{"formula": "BaCaO2", "sg": "P4/mmm", "xc": "r²SCAN+SOC", "volume [Å³/atom]": 18.1}
{"formula": "α-V2O5", "sg": "Pmmn", "case": "+3% biaxial strain in the (100) plane", "xc": "r2SCAN", "lattice constant a [Å]": 3.475, "lattice constant b [Å]": 11.86, "density [g/cm³]": 3.251, "mean distance to the nearest neighbour [Å]": 1.684, "longest distance from O to its first shell of neighbours [Å]": 2.097, "strain normal to the (100) plane [%]": -1.867, "measured": "V2O5 (Pmmn): a = 3.545, b = 11.498, c = 4.345 Å (diffraction, on the paper's own axes); unstrained V2O5 (Pmmn): density 3.357 g/cm³"}
{"formula": "Ga3SiY4", "sg": "Cm, No. 8", "xc": "r2SCAN", "mean distance from Ga to its 2 nearest neighbours [Å]": 2.571, "mean distance from Si to its 2 nearest neighbours [Å]": 2.549}
{"formula": "B2HfNi2", "sg": "I4/mmm, No. 139", "xc": "LDA", "density of states within about 0.2 eV of the Fermi level [states/eV per atom]": 0.541}